DFT results

VAgRb2S4 (space group Fddd, No. 70), lattice parameters and atomic positions from r2SCAN+rVV10 | HSE06 | calculated bandgap energy 2.36 eV
tetragonal TiPbO3 (space group P4mm, No. 99) | r2SCANh | lattice constant a 3.831 Å | c-axis length 4.491 Å [lab value: a = 3.902, c = 4.156 Å (tetragonal perovskite, single crystal, 298 K, neutron diffraction)]
triclinic WCuO4 (space group P-1, No. 2) | MS2 | C33 187 GPa | C44 75.1 GPa | C66 74.0 GPa
CdCl2-type NiCl2 (space group R-3m) | HSEsol (remark: in its own antiferromagnetic order) | magnetic moment 0.00 μ_B/atom
perovskite ZnKF3 | optB88-vdW | aggregate shear modulus 36.9 GPa | E_iso 95.6 GPa | isotropic Poisson ratio ν 0.297 | C11 134 GPa | C12 50.8 GPa | C13 50.8 GPa [lab value: shear modulus = 39.2 GPa (cubic perovskite, 295 K, Hill average of measured single-crystal elastic constants, ultrasonic pulse), Poisson's ratio = 0.289 (perovskite, 295 K, Hill average of measured single-crystal constants, ultrasonic pulse), C11 = 134.5 GPa, C12 = 52.7 GPa]
rock salt YbP | AM05 | lattice constant a 5.518 Å [lab value: a = 5.555 Å (NaCl type)]
Ru2CeSi2 (space group I4/mmm, No. 139) | LDA | C33 252 GPa | C44 76.4 GPa | C66 123 GPa [lab value: C33 = 121.5 GPa (tetragonal ThCr2Si2-type, 300 K, elastic constants reported in earlier work)]
CsCl-type CsBr (space group Pm-3m, No. 221) | vdW-DF-cx | zone-center TO phonon frequency 74.5 1/cm [lab value: zone-centre TO phonon = 73 cm⁻¹ (CsCl type, infrared reflectivity oscillator fit)]